Simulation summary

YAsO₃ [R3m] was studied in LDA, where its mean atomic volume equals 16.5 Å³ per atom.

Within PET-OMat-S (machine-learned potential), VW [Pm3̄m] is found to have a mean atomic volume of 14.7 Å³ per atom.

Within LDA, ZnCu₂GeTeSe₃ [Cm] is found to have a mean atomic volume of 22.3 Å³ per atom.

Within HSE06, CsLiNiF₆ [P312] is found to have a mean atomic volume of 16.6 Å³ per atom.

Within PBEsol, CaMg2NP [P4/mmm] is found to have a mean atomic volume of 16.4 Å³ per atom.

ScTiIn [Cmcm] was studied in HISS, where its mean atomic volume equals 21.4 Å³ per atom.

TaCo₃Al₂ [P4/mmm] was studied in HSE06, where its mean atomic volume equals 12.0 Å³ per atom.

Within SOGGA, Li2RbPS4 [I-42m] is found to have a mean atomic volume of 21.6 Å³ per atom.

BaSr3Ca4Sb4 [Amm2] was studied in PBEsol, where its mean atomic volume equals 34.0 Å³ per atom.

Within LDA, BaNiIn [P6̄m2] is found to have a mean atomic volume of 26.2 Å³ per atom.

Within r2SCAN, MnIrPtAl [F4̄3m] is found to have a mean atomic volume of 14.2 Å³ per atom.

Within PBEsol, Sr₃CaH₈ [I4/mmm] is found to have a mean atomic volume of 15.3 Å³ per atom.

RuCoNiAl₃ [P4mm] (under biaxial strain of +1% in the (110) plane) was studied in r2SCAN, where its mean atomic volume equals 12.3 Å³ per atom.

Within PET-MAD-S 1.6 (machine-learned potential), BeZn5S4Te2 [P3m1] is found to have a mean atomic volume of 21.5 Å³ per atom.

BaMgCu₂ [R3̄m] was studied in HSE06, where its mean atomic volume equals 25.6 Å³ per atom.

Within PET-OMAD-S (machine-learned potential), Ruddlesden-Popper Ba2SnO4 [I4/mmm] (-0.5% uniaxial strain along [001]) is found to have a mean atomic volume of 16.2 Å³ per atom. Experiment gives unstrained Ba2SnO4 (I4/mmm) a volume of 16.17 Å³/atom (diffraction).